formula	symmetry	system	functional	calculated band gap [eV]	lab value
ZnSiN2	P3m1, no. 156	+0.5% strain applied along the [0001] axis	WC	0.68	-
Sn3GeO8	C2/m, no. 12	(001) plane strained biaxially by +2%	HSE06@PBE	2.43	-
CuPt-ordered Ga2AsSb	R3m	-2.25% biaxial strain in the (0001) plane	DFT-r2SCAN	0.00	unstrained GaAs0.5Sb0.5 (alloy, F-43m): band gap = 0.81 eV
Ba2RuTaO6	Fm-3m	-	DFT-PBE	0.00	-
Sb2S3	R-3m, no. 166	(0001) plane strained biaxially by +1.5%	PW91	0.15	unstrained Sb2S3 (orthorhombic, Pnma): band gap = 1.72 eV (298 K, direct)
CoAs	Cmc21, no. 36	-	DFT-PBEsol	0.00	CoAs (Pnma): band gap = 0 eV (metallic, no gap)
MoWS2Se2	P-3m1, no. 164	+0.5% strain applied along the [1-100] axis	PBE+D3(BJ)	0.29	MoWS2Se2 (alloy, P63/mmc): optical gap = 1.74 eV (nanostructure, UV-Vis absorbance)
SnCl4	P2/c, no. 13	+2.4% biaxial strain parallel to (001), zero out-of-plane strain	HSE06@PBE	3.79	-
GaLiO2	P3m1, no. 156	-	WC	0.70	GaLiO2 (orthorhombic, Pna21): band gap = 5.6 eV
wurtzite ZnTe	P63mc	-0.5% biaxial strain in the (0001) plane	DFT-PBEsol	1.06	ZnTe (P63mc): band gap = 2.3 eV (nanostructure, micro-photoluminescence of single nanowires at room temperature)
orthorhombic tridymite (SiO2)	C2221, no. 20	(001) plane strained biaxially by -2%	HSE06@PBE	7.46	unstrained SiO2 (quartz, P3121): band gap = 9.0 eV (approximate)
NbTaAl2O8	Imm2, no. 44	in the Cr2TaNbO8 lattice	DFT-HSE06	3.82	-
CuAu-I GaAlAs2	-	-1% strain applied along the [100] axis	DFT-HSE06	1.86	-
ZnPbTe2	R3m, no. 160	-	HSE06@PBE	0.74	-
B2NP	P3m1	-	DFT (LDA)	0.00	-
Ta2O5	Pmmn, no. 59	-	PBE0@PBE	4.68	Ta2O5 (phase not stated): band gap = 3.9 eV
InOF	Fddd, no. 70	-	vdW-DF-C09	1.28	-
In4Te2SeS	Cm, no. 8	(100) plane strained biaxially by -1.5%	DFT (LDA)	0.41	-
Li2AgP	P63/mmc	at 3 GPa	LDA (VWN)	0.00	-
MoWSeSTe2	P3m1, no. 156	+1.6% strain applied along the [11-20] axis	GW (G0W0 from PBE)	0.84	-
MoW3S8	P-6m2, no. 187	-	DFT (LDA)	0.75	Mo0.25W0.75S2 (alloy, P63/mmc): optical gap = 1.9 eV (1 layer, reflectance contrast at room temperature)
MoWN2	Pmma, no. 51	-	DFT-PBE	0.00	-
phenacite-type Ge3N4	-	+2% strain applied along the [0001] axis	HSE06@PBE	3.12	-
Pb2Cs2Cl3Br3	Pmmm, no. 47	-	HSE03	2.07	CsPbBr1.5Cl1.5 (alloy, Pnma): band gap = 2.6 eV (diffuse reflectance)